DFT results

HSE06 predicts that orthorhombic K₂SrO₂ (Ibam, orthorhombic) has a volume of 23 Å³ per atom.
r2SCAN predicts that zircon terbium vanadate has a volume of 13 Å³ per atom. In experiments on it, the volume is 13.58 Å³/atom (diffraction).
r²SCAN+rVV10 gives trigonal Zr₄NCl₆ (P-3m1, trigonal) a volume of 20 Å³ per atom.
r2SCAN predicts that rhombohedral Th₂SiC (R-3m, rhombohedral) has a volume of 23 Å³ per atom.
r2SCAN predicts that Cs8Hf4SbF21 (P3m1) has a volume of 22 Å³ per atom.
r2SCAN predicts that tetragonal AcZnPO (P4/nmm, tetragonal) has a volume of 19 Å³ per atom.
r2SCAN gives trigonal ZrNb₂ (P-3m1, trigonal) a volume of 20 Å³ per atom.
r2SCAN gives tetragonal ZrGeAs (P4/nmm, tetragonal) a volume of 19 Å³ per atom.